| Compound | Space group | System | Functional | Remark | Result | measured |
|---|---|---|---|---|---|---|
| CdZnSSe | R3m | neutral Zn vacancy (site 2 of 4), 48-atom cell | DFT-r2SCAN | doubtful: the moment doesn't fit the electron count, so bands are partly filled on this k-mesh | calculated widest gap near the Fermi level 1.075 eV; calculated gap between filled and empty levels 0.000 eV | Cd0.5Zn0.5S0.5Se0.5 (wurtzite, P63mc): band gap = 2.45 eV (film, 300 K, optical transmission) |
| PtCu₂Al | P4/mmm, tetragonal | neutral aluminum on the platinum site (Al_Pt), 32-atom cell, from the pure elements | DFT (LDA) | doubtful: it includes the strain energy of another functional's geometry | formation energy 1.45 eV | - |
| Y2H2ClI3 | P3m1 | Se substituting for Cl, 1 in 4 | r2SCAN+D3(BJ) | - | lattice constant a 3.945 Å; lattice constant c 14.73 Å; mean distance from the doped site to its 6 nearest neighbours 2.884 Å; change in volume per atom -0.096 % | - |
| Ir2PdSi2 | P4/mbm | (100) surface, 7.0 Å film | DFT-r2SCAN | - | density of states within about 0.2 eV of the Fermi level 0.467 states/eV per atom | - |
| LN-type ZnSnO₃ | - | gold substitutional on tin (Au_Sn), 1 in 8 | DFT-r2SCAN | - | net spin moment of the cell 1 μB; largest spin moment on one atom 0.450 μB | - |
| ScV₂ | I4/mmm, tetragonal | (101) slab, 9.0 Å film | MS1 | doubtful: it includes the strain energy of another functional's geometry | surface energy 2.04 J/m2 | - |
| Al2VO5 | Cmcm | - | MACE-MPA-0 (machine-learned potential) | - | lowest optical phonon at the zone centre (negative if imaginary) 142.8 cm⁻¹ | - |
| chalcopyrite MgSiP₂ | I-42d, tetragonal | antimony substitutional on magnesium (Sb_Mg), 1 in 16 | DFT-r2SCAN | - | lattice constant a 5.780 Å; lattice constant c 10.04 Å; mean distance from the doped site to its 4 nearest neighbours 2.715 Å; change in volume per atom 0.555 % | - |
| ordered BeSiP₀.₅As₁.₅ | C2, monoclinic | - | DFT-HSE06 | doubtful: it includes the strain energy of another functional's geometry | formation energy -0.34 eV/atom | - |
| HfTaSe₂Te₂ | Cm, monoclinic | two-dimensional crystal, 1 layer | DFT-r2SCAN | doubtful | work function 4.50 eV | - |
| Ti₂PtSiGe | Pmc2₁, orthorhombic | - | DFT-HSE06 | - | bulk modulus 177 GPa | - |
| Cd8S5SeTe2 | Pmm2 | As substituting for Te, 1 in 4 | DFT-r2SCAN | - | lattice constant a 4.229 Å; lattice constant b 8.537 Å; lattice constant c 12.24 Å; mean distance from the doped site to its 4 nearest neighbours 2.617 Å; change in volume per atom -1.519 % | - |